Compound  Space group  Case  experiment  Theory  Remark  Calculated band gap Eg [eV]
hexagonal WSi2  P6222  +1% uniaxial strain along [1-100], other dimensions held  WSi2 (hexagonal, P6222): band gap 0.4 eV (film, resistivity vs temperature)  sX-LDA  -  0.23
La3Y3Zn3AlIn2  Imm2  -  -  HSE06  -  0.00
Sc2GaN3  C2/m  -  -  HSE06  -  1.65
Cr4In  P-1  -  -  r2SCAN  -  0.00
InNiF6  R-3  -  -  HSE06  doubtful: the run may have ended in a false, metastable or unconverged electronic or spin state  1.97
ordered Lu2TiMg0.5Zn0.5N  I4/mmm  same cell size and shape as Sc4Ti2MgZnN2  -  HISS  -  0.00
TaRh3  P63/mmc  -  -  LAK  -  0.00
AgInBr2I2  P1  -  -  r2SCAN+D3(BJ)-ATM  -  2.50
MgGeN2 (magnesium germanium nitride)  R3m  (10-10) biaxial strain, ε = +2%  MgGeN2 (Pna21): band gap 4.28 eV (film, optical transmittance)  optB88-vdW  doubtful: the gap is so narrow that the bands may be crossed or inverted  0.11
In2Te  Cmcm  -  -  r2SCAN  -  0.00
ordered Mg0.6Hg0.4Te  R3m  under 2 GPa pressure  -  HSE06  -  1.33
ZrCuNi3Ga  R3m  -  -  HSE06  -  0.00
Zr3S3Se2Te  Cm  -  -  HSE06+D3(BJ)  -  0.51
MgCu2In  P4/mmm  -  -  WC  -  0.00
SrSn3O4  P-62c  same cell size and shape as BaSn3O4  -  PBEsol  -  1.78
TiW2Sb  P42/mmc  -  -  HSE06  -  0.00
r-boron nitride  R3m  -1% axial strain in the [11-20] direction  unstrained BN (3-layer polytype, R3m): optical gap 5.95 eV (8 K, micro-photoluminescence)  HSE06  -  5.34
Al2C  P-3m1  same cell size and shape as Al2B  -  LDA  -  0.00
CsAgMgTe2  I-4m2  +1.5% axial strain in the [100] direction  -  HSE06  -  2.43
Bi3SbS3Te3  Pm  -2.4% uniaxial strain along [010], other dimensions held  -  HSE06+D3(BJ)  -  0.83
KZn2AlS4  I-42m  -  -  DSH  -  3.62
RuO2  Pnnm  on the lattice of RuN2  unstrained RuO2 (P42/mnm): band gap 0 eV (a metal, no gap)  TM  -  0.00
NiAs-type AuSn  -  (0001) biaxial strain, ε = +2.4%  unstrained AuSn (B8_1, P63/mmc): band gap 0 eV (a metal, no gap)  HSE06  -  0.00
ordered Hg0.75Mg0.25Se  R3m  -  -  CAM-B3LYP  -  2.81
Sn7C  P-43m  -  -  HSE06  -  0.00
HfTi2PtAu2Al3  Amm2  -  -  HSE06  -  0.00
AuCaSb  F-43m  -  -  r2SCAN+D3(BJ)-ATM  -  0.00
MoMnFeAl  P4mm  (100) biaxial strain, ε = +2.4%  -  PBEsol  -  0.00
ordered Hg0.2Zn0.8Te  I-4m2  applied [100]–[001] shear of +3.6%  -  DD-r2SCANH  -  1.47
YSc2InN4  P4/mmm  (001) biaxial strain, ε = +1%  -  HSE06  -  1.11
Ba2Mg3In  R-3m  on the lattice of Ba2Mg3Al  -  AM05  -  0.00
ordered Mg0.6Cd0.4Se  R-3m  -  -  SOGGA  -  0.71